Computed values

Formula & Space group & Case & expt. & Functional & Remark & Volume [Å³/atom] \\
\hline
LaHBrI & R3m & - & - & rVV10 & - & 27.9 \\
CdBa$_2$O$_3$ & P$\bar{3}$m1 & - & - & DFT (r2SCAN) & - & 18.1 \\
wurtzite InP & P6$_3$mc & - & InP (F-43m): volume 25.27 Å³/atom (diffraction) & DFT (PBEsol) & - & 25.4 \\
Se$_4$I$_4$BrCl$_3$ & P1 & - & - & HSE06+D3(BJ) & - & 34.4 \\
Y2LuAlO6 & R-3 & (10-10) plane strained biaxially by -1% & - & DFT (r2SCAN) & - & 11.9 \\
Mo$_3$VZr$_2$N$_6$ & P312 & - & - & DFT (LDA) & - & 10.2 \\
PbSn$_2$Si & P3m1 & - & - & r²SCAN+SOC & - & 32.4 \\
Al$_2$FeSi & P6$_3$/mmc & - & - & DFT (PBEsol) & - & 13.1 \\
NbBSe & R$\bar{3}$m & +1.5% uniaxial strain along [1-100] & - & rVV10 & - & 15.6 \\
CsNaSeF6 & P312 & - & - & DFT (LDA) & - & 18.9 \\
ZrSn2S3Se3 & P3m1 & +1.5% uniaxial strain along [11-20] & - & HSE06+D3(BJ) & - & 23.1 \\
Ga$_2$InAsSb$_2$ & P3m1 & -1.2% biaxial strain in the (0001) plane & - & DFT (PBEsol) & - & 28.1 \\
Cu2AlBSe4 & I-4 & -3% uniaxial strain along [001] & - & DFT (PBEsol) & - & 18.7 \\
SrRa$_3$O$_4$ & Cmmm & - & - & optPBE-vdW & - & 22.4 \\
GaAg$_2$BSSe$_3$ & P1 & - & - & TM & doubtful: the cell isn't fully relaxed & 20.3 \\
AlInSbBi & Pmm2 & - & - & DFT (LDA) & - & 32.6 \\
CuPtLa$_2$ & Amm2 & - & - & DFT (PBEsol) & - & 24.2 \\
InAl2N3 & P-3m1 & at 1.5 GPa & - & PET-MAD-S 1.6 (machine-learned potential) & - & 9.6 \\
rocksalt NbC & - & - & volume 11.16 Å³/atom (diffraction) & rSCAN & - & 11.2 \\
RaSnF6 & R-3 & at 3 gigapascals & - & DFT (r2SCAN) & - & 14.5 \\
CdAu$_2$SiS$_4$ & Pmn2$_1$ & - & - & DFT (PBEsol) & - & 21.4 \\
Pd$_4$Y$_3$LaO$_{10}$ & Pm & - & - & DFT (PBEsol) & - & 12.6 \\
zincblende GaN & F$\bar{4}$3m & +2.25% uniaxial strain along [111] & unstrained GaN (P63mc): volume 11.52 Å³/atom (diffraction) & PET-OMat-S (machine-learned potential) & - & 11.9 \\
cubic perovskite TaKO$_3$ & - & - & volume 12.69 Å³/atom (298 K, diffraction) & rMS-RPBEl & - & 13.1 \\
PtNbGe & P2$_1$/m & - & - & DFT (r2SCAN) & - & 16.2 \\
AlSc$_2$N$_3$ & P$\bar{3}$m1 & - & - & DFT (LDA) & - & 9.9 \\
CsRb2Na3Bi2 & R-3m & - & - & DFT (PBEsol) & - & 43.8 \\
LiNbO3-type SnZnO$_3$ & R3c & - & - & PET-OMAD-S+D3(BJ) (machine-learned potential) & - & 11.1 \\
InAl$_4$CuO$_8$ & R3m & - & - & HSEsol & - & 9.8 \\
CdAg$_2$GeSe$_3$Te & Cm & -0.8% biaxial strain in the (010) plane & - & DFT (PBEsol) & - & 26.8 \\
Al$_2$PdFe & P4/mmm & - & - & DFT (r2SCAN) & - & 12.7 \\
Lu$_3$YBa$_4$O$_{10}$ & C2 & - & - & hybrid DFT (HSE06) & - & 18.0 \\